DFT-LDA run on BaLa2O2 [I4/mmm] finished: volume = 31.6 Å³/atom
TPSS run on HfNb [P21/m] finished: volume = 19.7 Å³/atom
r2SCAN meta-GGA run on Sc2O [P63mc] finished: volume = 15.6 Å³/atom
r2SCAN meta-GGA run on ordered Hf0.25Zr0.75N [Pmmm] finished: volume = 11.9 Å³/atom
vdW-DF-C09 run on NbPtGa [F-43m] finished: volume = 18.1 Å³/atom
HSE06 hybrid DFT run on Ti6N [Cmmm] finished: volume = 15.0 Å³/atom
HSE06 hybrid DFT run on LiInS2 [P3m1] finished: volume = 20.3 Å³/atom [observed: LiInS2 (Pna21): volume = 22.43 Å³/atom (diffraction)]
MS-PBEl run on Be2Zn2STe3 [Pmm2] finished: volume = 23.5 Å³/atom
DFT (PBEsol) run on La3Tl3S3TeSe2 [Cm] finished: volume = 30.3 Å³/atom
DFT (PBEsol) run on ordered Ge0.25Si0.75 [P-4m2], at a pressure of 1.5 GPa finished: volume = 20.4 Å³/atom
HSEsol run on ScZrN [P-6m2], -0.75% biaxial strain in the (11-20) plane finished: volume = 15.3 Å³/atom
SevenNet-0 (machine-learned potential) run on Lu3NbN4 [Cmmm] finished: volume = 12.6 Å³/atom
HSE06 hybrid DFT run on TiNbSnC [P-3m1] finished: volume = 15.2 Å³/atom
PET-MAD-S 1.6 (machine-learned potential) run on NiGe [Pmmn] finished: volume = 13.0 Å³/atom [observed: NiGe (Pnma): volume = 13.40 Å³/atom (diffraction)]
PET-OMAD-S (machine-learned potential) run on LiSnP [P63mc] (remark: doubtful: it relaxed to a cell whose proportions differ from the given one's by over 8%) finished: volume = 18.9 Å³/atom
r2SCAN meta-GGA run on Zr2AlN [R-3m] finished: volume = 16.4 Å³/atom